According to HSE06, TiSiC$_{2}$ (P3m1) (ε$_{biax}$ = -0.75% in the (0001) plane) has a calculated smallest direct gap of 1.712 eV.
As measured, unstrained TiO2 (rutile, P42/mnm) has a highest zone-centre phonon of 826 cm⁻¹ (Raman). According to PBE, titania-II (+3% (010) biaxial strain, out-of-plane dimension fixed) (remark: without LO-TO splitting) has a highest Γ-point phonon frequency of 727 cm^-1.
At the r2SCAN level, CuIn2GeO6 (P-6m2) shows a maximum site-projected spin moment of 0.744 μ_B.
At the LDA level, InAlBN$_{3}$ (P3m1) shows a m$_{e}$* of 0.30 m₀.
At the LDA level, LuFe$_{4}$P$_{12}$ (Im$\bar{3}$) shows a volume per atom of 13.2 Å^3/atom.
According to r2SCAN, GaAl$_{2}$AsSb$_{2}$ (P3m1) has a m$_{e}$* of 0.10 m₀.
At the r2SCAN level, Mg$_{4}$CdO$_{5}$ (I4/m) shows an E$_{form}$ of -2.56 eV/atom.
At the AM05 level, copper(II) oxide (P4$_{2}$/mmc) (+2% axial strain in the [110] direction) shows a lowest optical-branch frequency at the BZ center (negative for an imaginary mode) of 161.2 cm^-1.
According to PBEsol, ZnZrO3 (R3c) has a cell parameter a of 5.289 Å, a c-axis length of 14.34 Å, a density of 5.870 g/cm^3 and an avg. NN distance r$_{NN}$ of 2.008 Å.
At the PET-OMat-S (machine-learned potential) level, Ni4Cu3In7 (P3m1) shows an E$_{form}$ of 0.22 eV/atom.
At the PBE level, Sc$_{3}$AlN$_{4}$ (Pm$\bar{3}$m) shows a density of 4.160 g/cm^3, an avg. NN distance r$_{NN}$ of 2.215 Å, a cell parameter a of 4.431 Å and an average nearest-neighbor distance at the 6-coordinate Al site of 2.215 Å.
According to CHGNet 0.3.0 (machine-learned potential), ScGaAl2O6 (R3) (+1.2% biaxial strain in the (10-10) plane) has an energy relative to the unstrained structure of 2.547 meV atom⁻¹ and an average in-plane normal stress (+ tensile, − compressive) of 3.307 GPa.
According to PBEsol, a 2D form of vanadium disulfide has a work function Φ of 5.93 eV.
Experimentally, unstrained MnHg (Pm-3m) has an ordered moment of 3.7 μB (powder, for Mn, neutron diffraction). At the PBEsol level, MnHg (P4/mmm) (using the PdHg cell parameters) shows an elastic stiffness c12 of 60.72 GPa, an elastic stiffness c13 of 85.29 GPa, an elastic stiffness c33 of 112.3 GPa, an elastic stiffness c44 of 56.04 GPa, a maximum site-projected spin moment of 3.616 μ_B and a ν (Hill average) of 0.339.
At the HSE03 level, a 2D form of Bi$_{2}$InSbTe$_{6}$ (under an in-plane biaxial strain of +1.5%) shows a calculated band gap of 0.71 eV.
At the PBE level, WCrO$_{6}$ (Fm$\bar{3}$m) (using the WMoO$_{6}$ cell parameters) shows an avg. NN distance r$_{NN}$ of 1.883 Å and an average nearest-neighbor distance at the 6-coordinate Cr site of 1.873 Å.